Calculated properties

formula  symmetry  system  functional  atomic volume [Å³ per atom]  experiment
SnPb5O8  P2/m  -  r²SCAN+rVV10  16.0  -
Au5NiCaAs3  Pca21  -  r²SCAN  19.0  -
GeB2Se5  C2  -  r²SCAN+rVV10  20.1  -
MgBH3  Pnma  -  r²SCAN  8.9  -
MoInAuS4  P1  -  r²SCAN+rVV10  21.3  -
NbScNi2O6  P21  -  r²SCAN+U  10.9  -
MnAl2VSe5  Pm  -  r²SCAN  23.1  -
RuAu2O5  Imma  -  r²SCAN+rVV10  14.3  -
GaTlO3  R-3  -  r²SCAN  11.9  -
ZrPS4Cl  P-1  -  r²SCAN+rVV10  24.0  -
magnesium manganese silicate olivine  -  -  r²SCAN+U+rVV10  11.0  -
nickel ferrite (NiFe2O4)  Pmma  -  r²SCAN+U  10.5  -
Sc3Se4  C2/m  -  r²SCAN+rVV10  22.6  -
VAg2LiO4  Cmce  -  r²SCAN  13.0  -
Sr2MgIrO6  I4/m  -  r²SCAN  12.2  -
IrBa3O6  C2/m  -  r²SCAN  16.8  -
KZn2Po2  C2/m  -  r²SCAN  36.5  -
Mg9TcC10N20  P-3m1  -  r²SCAN  10.8  -
InGeF7  P21  NSP calculation  r²SCAN+U+rVV10  11.9  -
Mo2FeB2  P4/mbm  -  r²SCAN  10.5  volume = 10.60 Å³/atom (diffraction)
Pd2NiMg  P4/mmm  -  r²SCAN  14.0  -
Y4As2Se3  P63/mmc  -  r²SCAN+rVV10  26.9  -
ScAs3S6  P21/c  -  r²SCAN+rVV10  23.3  -
HfBaTe2  P63/mmc  -  r²SCAN  31.1  -
Sc2Te3  Fddd  -  r²SCAN+rVV10  29.7  volume = 29.41 Å³/atom (298 K, diffraction)
Co6LaSi6  R-3m  NSP calculation  r²SCAN  13.2  -
Ni2H2O  P-3m1  -  r²SCAN+rVV10  7.6  -
RuCuO5  P2/m  -  r²SCAN+rVV10  10.9  -
NiKO2  C2/m  -  r²SCAN  11.7  -
Bi2SiS5  I4/mmm  -  r²SCAN+rVV10  24.4  -
FeMn2V3  P-3m1  -  r²SCAN  13.3  -
MoGaO3  R-3  -  HSE06  10.5  -